First-principles data

DD-r2SCANH gives tetragonal CdIn2O4 (cadmium indate) [#141] a computed widest gap in the density of states around EF of 3.367 eV and a computed E_LUMO − E_HOMO of 3.367 eV.
PBE0-1/3 predicts that P_As in triclinic Ag2AlAsS4 [#1] (site fraction 1/4) (remark: doubtful: the cells may differ in a second way, such as a distortion that only some of them made, so their differences needn't come from the stated change) has a computed widest gap in the density of states around EF of 3.357 eV and a computed E_LUMO − E_HOMO of 3.357 eV.
In the lab, MgGeN2 (Pna21) shows a band gap of 4.28 eV (film, optical transmittance). HSE06 gives orthorhombic magnesium germanium nitride [#33] a computed widest gap in the density of states around EF of 4.173 eV and a computed E_LUMO − E_HOMO of 4.173 eV.
HISS predicts that rhombohedral ordered SnGe1.5Si0.5N4 [#160] has a computed widest gap in the density of states around EF of 3.471 eV and a computed E_LUMO − E_HOMO of 3.471 eV.